Calculated properties

PET-OMAD-S (machine-learned potential) run on KInTe2 (I4/mcm, tetragonal) (remark: without LO-TO splitting) finished: highest Γ-point phonon frequency = 183 cm⁻¹
r2SCAN run on rock-salt HfN, under biaxial strain of +3% in the (001) plane (remark: without LO-TO splitting) finished: highest Γ-point phonon frequency = 519 cm⁻¹
PBEsol run on Ga4PAsSb2 (I-42m, tetragonal) (remark: without LO-TO splitting) finished: highest Γ-point phonon frequency = 322 cm⁻¹
PBEsol run on rock-salt NaBr (Fm-3m, cubic), under biaxial strain of +2% in the (111) plane (remark: without LO-TO splitting) finished: highest Γ-point phonon frequency = 133 cm⁻¹ [measured: NaBr (Fm-3m): highest zone-centre phonon = 135 cm⁻¹ (film, far-infrared transmission)]
PBEsol run on hexagonal CdTe, 1.5 GPa (remark: without LO-TO splitting) finished: highest Γ-point phonon frequency = 154 cm⁻¹ [measured: CdTe (F-43m) at ambient pressure: highest zone-centre phonon = 141 cm⁻¹ (Raman scattering)]
PBE run on TaWMo2 (F-43m, cubic) (remark: without LO-TO splitting) finished: highest Γ-point phonon frequency = 227 cm⁻¹
PBEsol run on TaMoN2 (Imm2, orthorhombic) (remark: without LO-TO splitting) finished: highest Γ-point phonon frequency = 586 cm⁻¹
PBEsol run on 2H delafossite AgAlO2 (remark: without LO-TO splitting) finished: highest Γ-point phonon frequency = 782 cm⁻¹ [measured: AgAlO2 (3-layer polytype, R-3m): highest zone-centre phonon = 711 cm⁻¹ (powder, Raman)]
PBEsol run on D022 TiAl3 (I4/mmm), at 3 GPa (remark: without LO-TO splitting) finished: highest Γ-point phonon frequency = 363 cm⁻¹
PBEsol run on D03 Cu3Al, +2.4% biaxial strain in (001), no Poisson relaxation (remark: without LO-TO splitting) finished: highest Γ-point phonon frequency = 272 cm⁻¹
PET-OMat-S (machine-learned potential) run on K4BeSb2 (R-3m, rhombohedral) (remark: without LO-TO splitting) finished: highest Γ-point phonon frequency = 698 cm⁻¹
PBEsol run on CuScO2 (R-3m, rhombohedral) (remark: without LO-TO splitting) finished: highest Γ-point phonon frequency = 481 cm⁻¹
PET-MAD-S 1.6 (machine-learned potential) run on AlBP2 (R3m, rhombohedral), -0.8% uniaxial deformation along [0001] (remark: without LO-TO splitting) finished: highest Γ-point phonon frequency = 721 cm⁻¹
PET-OMAD-S (machine-learned potential) run on L12 ScPd3 (remark: without LO-TO splitting) finished: highest Γ-point phonon frequency = 212 cm⁻¹
PBEsol run on ordered Ga0.5Al0.5P (P3m1, trigonal) (remark: without LO-TO splitting) finished: highest Γ-point phonon frequency = 436 cm⁻¹
PBEsol run on delafossite CuGaO2 (R-3m) (remark: without LO-TO splitting) finished: highest Γ-point phonon frequency = 705 cm⁻¹ [measured: highest zone-centre phonon = 729 cm⁻¹ (rhombohedral delafossite, Raman spectroscopy)]
PBEsol run on 4H-Ge (P63/mmc), started as P63/mmc (remark: without LO-TO splitting) finished: highest Γ-point phonon frequency = 283 cm⁻¹ [measured: Ge (diamond, Fd-3m): highest zone-centre phonon = 300.7 cm⁻¹ (single crystal, 298 K, Raman scattering)]
PBEsol run on ordered AlSb0.5P0.5 (P3m1, trigonal) (remark: without LO-TO splitting) finished: highest Γ-point phonon frequency = 411 cm⁻¹
PBEsol run on Nowotny–Juza LiCdAs (remark: without LO-TO splitting) finished: highest Γ-point phonon frequency = 271 cm⁻¹
PBEsol run on rutile SnO2 (P42/mnm), +1.5% biaxial strain in the (001) plane (remark: without LO-TO splitting) finished: highest Γ-point phonon frequency = 708 cm⁻¹ [measured: unstrained SnO2 (rutile, P42/mnm): highest zone-centre phonon = 776 cm⁻¹ (B2g Raman)]
PET-OMAD-S (machine-learned potential) run on K2HgO2 (I4/mmm, tetragonal) (remark: without LO-TO splitting) finished: highest Γ-point phonon frequency = 622 cm⁻¹
PET-OMAD-S (machine-learned potential) run on OsTe2 (Pa-3) (remark: without LO-TO splitting) finished: highest Γ-point phonon frequency = 201 cm⁻¹
EAM (force field) run on CuWAl6 (P4/mmm, tetragonal) (remark: without LO-TO splitting) finished: highest Γ-point phonon frequency = 287 cm⁻¹
optB88-vdW run on B2 YAu (Pm-3m, cubic) (remark: without LO-TO splitting) finished: highest Γ-point phonon frequency = 100 cm⁻¹